First-principles data

At the DFT (PBEsol) level, TaAg in P4/mmm, #123 shows a density of states within about 0.2 eV of the Fermi level of 0.907 states/eV per atom, a mean Fermi velocity of 5.537 10⁵ m/s, a shear modulus (Hill average) of 45.57 GPa, a Young's modulus (Hill average) of 126.0 GPa, an elastic constant C11 of 286.9 GPa and an elastic constant C12 of 91.02 GPa.
Experiment gives unstrained URhAl (P-62m) a volume of 18.79 Å³/atom (diffraction). According to r2SCAN meta-GGA, URhAl in P-62m (+0.75% uniaxial strain along [0001]) has a volume of 18.7 Å³/atom.
According to r2SCAN+D3(BJ)-ATM, C16H8Br8GaS4Se8 in C2/c, #15 (uniaxial [001] strain of +1%) has a density of states within about 0.4 eV of the Fermi level of 0.069 states/eV per atom.
At the r2SCAN meta-GGA level, Cs2H2Te in C2/c (+2% biaxial strain in the (010) plane) (remark: doubtful) shows a hole mass (harmonic mean over directions) of 2.078 m_e.
According to TM, Zr3S2Se2Te2 in P-3m1, #164 (P-3m1 ordering, 17% unlike pairs) (remark: doubtful: it includes the strain energy of another functional's geometry) has a formation energy of -1.33 eV/atom.
According to r2SCAN meta-GGA, PbSnSeTe in Pmm2, #25 (biaxial ε_∥ = +2.4%, (001) plane) has a longest distance from Pb to its first shell of neighbours of 3.278 Å and a strain normal to the (001) plane of -1.584 %.
At the HSE06@PBE level, a nanosheet of SnS2 (+2.4% equibiaxial in-plane strain) shows a calculated smallest direct gap of 2.664 eV.
According to SevenNet-l3i5 (machine-learned potential), AuZn5Ga4 in R-3m, #166 has a formation energy of 0.01 eV/atom.
According to mBJ, Pb2OPo in P4/nmm, #129 has a calculated band gap of 0.97 eV.
At the HSE06 hybrid DFT level, MnCrB8 in P2/m, #10 shows a volume of 7.1 Å³/atom.
At the r2SCAN+rVV10 level, VGaF3 in Pm-3m, #221 (biaxial ε_∥ = +1%, (001) plane) shows a largest spin moment on one atom of 2.360 μB, an energy relative to the unstrained cell of 1.681 meV/atom and a mean in-plane stress, positive in tension of 1.915 GPa.
At the DFT-LDA level, Zr2Pt2GaAl in P-6m2 shows a density of states within about 0.2 eV of the Fermi level of 0.603 states/eV per atom.